First-principles data

monoclinic TiNb2TaC4 [P2/m], under uniaxial strain of +2.4% in the [010] direction by PET-MAD-S 1.6 (machine-learned potential) => volume per atom 11.1 Å³ per atom
GeSiO4 [P-421m] by PBE0@PBE => calculated lowest direct bandgap 5.723 eV
Hf4Al2CN [P-3m1], +1% biaxial strain in the (0001) plane by PBEsol => volume per atom 16.0 Å³ per atom
rhombohedral Sn3Si7 [R3m], (0001) biaxial strain, ε = +1.5% by PBEsol => a-axis lattice constant 4.138 Å, unit cell dimension c 49.78 Å, D_calc 3.730 g/cm3, avg. NN distance rNN 2.470 Å, d_min(Sn–first shell) 2.560 Å, maximum first-shell bond length around tin 2.602 Å
trigonal HfZrTiN3 [P3m1], (0001) biaxial strain, ε = +1.5% by SevenNet-0 (machine-learned potential) => ΔE vs. the undeformed cell 5.063 meV atom⁻¹, average of the two in-plane principal stresses (tension taken as positive) 4.821 GPa
purple plague (AuAl2), P = 12 GPa by PBEsol => a-axis lattice constant 5.833 Å, D_calc 8.398 g/cm3, avg. NN distance rNN 2.526 Å, d_min(Au–first shell) 2.526 Å, maximum first-shell bond length around gold 2.526 Å, ΔV/V0 -8.182 %; vs observed: AuAl2 (C1 (fluorite or antifluorite type), Fm-3m) at ambient pressure: a = 5.99 Å; AuAl2 (fcc, Fm-3m) at ambient pressure: density = 7.71 g/cm³ (X-ray density from lattice constant)
trigonal CoCu [P3m1] by MEAM (force field) => volume per atom 11.5 Å³ per atom
trigonal Mg2Cd2HgSe5 [P3m1] by PBE (remark: doubtful: the gap is so narrow that the bands may be inverted) => CBM effective mass 0.06 m0
cubic MoN [F-43m] by PBE => N(E) within ~0.2 eV of EF 1.057 states/eV per atom, average Fermi velocity 3.831 10⁵ m/s
HfVTe4, atomically thin sheet by HSE06 => calculated energy band gap 0.00 eV
hexagonal Ga2TeSe [P6_3mc], (0001) biaxial strain, ε = -3% by PET-MAD-S 1.6+D3(BJ) (machine-learned potential) => lowest zone-center optical phonon frequency (negative if imaginary) 17.64 cm^-1
tetragonal CaTiO3 [I4/mcm], -1.2% biaxial strain in the (001) plane by r2SCAN => a-axis lattice constant 5.308 Å, unit cell dimension c 7.856 Å, D_calc 4.080 g/cm3, avg. NN distance rNN 2.036 Å, d_min(Ti–first shell) 1.932 Å, maximum first-shell bond length around titanium 1.964 Å; vs observed: unstrained CaTiO3 (Pnma): density = 4 g/cm³; unstrained CaTiO3 (tetragonal, I4/mcm): a = 5.498, c = 7.783 Å (high-temperature phase, between 1498 and 1634 K)
orthorhombic HfV3N4 [Cmmm] by PBE (remark: doubtful) => N(E) within ~0.2 eV of EF 0.650 states/eV per atom, spin polarisation in the vicinity of the Fermi level 33.87 %, largest local spin magnetic moment μ_spin 0.884 μB
AgInPI [R3m], on the lattice of NaInPI by PBEsol => calculated energy band gap 0.00 eV
trigonal SrCeO3 [P3m1] by CHGNet 0.3.0 (machine-learned potential) => volume per atom 15.8 Å³ per atom
Fe2CoPdNi4 [C2/m] by LDA (VWN) => N(E) within ~0.2 eV of EF 0.807 states/eV per atom, spin polarisation in the vicinity of the Fermi level -59.83 %, largest local spin magnetic moment μ_spin 2.861 μB
rhombohedral CuCrS2 [R3m], (0001) biaxial strain, ε = +2% by PBEsol => volume per atom 16.1 Å³ per atom; vs observed: unstrained CuCrS2 (R3m): volume = 16.20 Å³/atom (4 K, diffraction)
tetragonal InAlP2 [P-4m2] by GFN1-xTB (tight binding) => volume per atom 23.8 Å³ per atom
tetragonal LaBiAl2O6 [I-42m], -1.5% [001] uniaxial strain, lateral dimensions fixed by LAK (remark: doubtful) => mh* (harmonic average over directions) 1.650 m0
cubic MnFeIn4O8 [F-43m], (001) biaxial strain, ε = +2% by PBEsol (remark: not the ground state) => magnetic moment 0.65 μ_B/atom
PtSe2, atomically thin sheet, uniaxial ΔL/L0 = +2% along the in-plane direction orthogonal to a shortest lattice vector by PBEsol => ΔE vs. the undeformed cell 3.230 meV atom⁻¹, uniaxial stress (tension positive) 1.357 N/m
tetragonal Ba4Zr3SnO12 [P4/mmm], (001) biaxial strain, ε = -2% by MACE-MPA-0 (machine-learned potential) (remark: without LO-TO splitting) => maximum zone-center phonon frequency (no LO-TO splitting) 672 cm^-1
triclinic La2FeSiO6 [P-1] by HSEsol (remark: not the ground state) => magnetic moment 0.40 μ_B/atom
cubic TbIn2Ga [Fm-3m] by MACE-MPA-0 (machine-learned potential) (remark: without LO-TO splitting) => maximum zone-center phonon frequency (no LO-TO splitting) 99 cm^-1